Calculated properties

The (11-22) surface of TiIrZn (space group P63/mmc) was studied in r²SCAN, where its workfunction equals 4.20 eV. Within r²SCAN, the Nb2RuIr3 (111) surface (space group #65) is found to have a surface energy σ of 2.98 J/m^2. pyroxene-type BiGaO3 was studied in r2SCAN, Reuss's bound at 300 K, where its r2SCAN-calculated K_Reuss at 300 K equals 85.9 GPa. Within r²SCAN, Ti4NbBi4 (space group #87) is found to have a computed electronic band gap of 0.00 eV. the Ta2V3Os (10-14) surface (space group #166) was studied in r²SCAN, where its surface energy σ equals 3.38 J/m^2. Within r²SCAN, Pt2PdSi (space group #62) is found to have a total magnetic moment per atom of 0.00 μB per atom. the CrIrO4 (010) surface (space group #65) was studied in RPBE, where its ΔE_OH* (RPBE) equals 0.58 eV, its ΔE_OOH* (RPBE) equals 3.62 eV and its E_ads(OH) − E_ads(OOH) (RPBE) equals -3.043 eV. Sc3MgIr4 (space group #166) was studied in r²SCAN, where its B_0 equals 173 GPa. Within r²SCAN, a dilute Cl impurity in ScHf3N4 (space group #221) is found to have a solution energy of Cl on the N site of 1.36 eV, a N-site substitutional solution enthalpy of Cl at solute saturation of 4.24 eV and a Cl_N defect relaxation volume ΔV_rel of 10.9 Å3. Within r²SCAN, ZrCu5Al7 (space group #44) is found to have an E_form of -0.35 eV per atom. Within the study of a defect (r2SCAN+rVV10, against HSE06's band edges), interstitial F in Zn3TeSe2 (space group Cc) is found to have an E_f(defect) at E_F = (E_V + E_C)/2 for the most favorable chemical potentials of 0.92 eV and a midgap interstitial formation energy E_form relative to the elemental phase of -2.47 eV. Al31BC16Se8S8 (space group #1) was studied in r2SCANh, where its E_form equals -0.63 eV per atom. Within r²SCAN, Zn2TeS (space group #122) is found to have an electronic part of the relative permittivity at the r²SCAN level of 6.77. Within r²SCAN, a neutral Co monovacancy in Co3Ni2 (space group #166) is found to have a change in total supercell magnetisation on introducing a vacancy of -1.57 Bohr magnetons. Ba2Ta2O7 (space group #63) (atoms: as cut) was studied in G₀W₀@r2SCAN, where its computed G₀W₀ gap equals 4.93 eV. NaSn(HPO4)F (space group #14) was studied in r2SCAN+rVV10, where its atomic volume equals 12.7 Å³/atom. Experimentally, NaSn(HPO4)F (Pnma) has a volume of 13.12 Å³/atom (diffraction). Bi3InO6 (space group Cmc21) was studied in r2SCAN+rVV10, where its total magnetic moment per atom equals 0.00 μB per atom. Within r²SCAN, the (311) surface of Heusler Ni2ZrGa (space group Fm-3m) (no spin) is found to have a surface energy σ of 1.98 J/m^2. Within r²SCAN, KNa2CuO2 (space group #107) is found to have an E_form of -1.23 eV per atom. Within r²SCAN, NaLi2PS4 (space group #121) is found to have a total magnetic moment per atom of 0.00 μB per atom. Within r2SCAN+rVV10, CuScSe2 (space group #12) is found to have an atomic volume of 20.4 Å³/atom. Within r²SCAN, lithium thiocyanate (LiSCN) (space group #62) is found to have a density of 1.79 g/cc, an E_hull (compound itself excluded from the hull) of 122 meV per atom and an E_coh per atom of 4.68 eV per atom. Ti3Sn2O10 (space group P42/mnm) was studied in G₀W₀@r2SCAN, before the exciton, where its computed E_g (G0W0, no excitonic correction) equals 3.66 eV. Within r²SCAN, the Mn4Fe3Al (103) surface (space group #99) is found to have a surface energy σ of 2.08 J/m^2.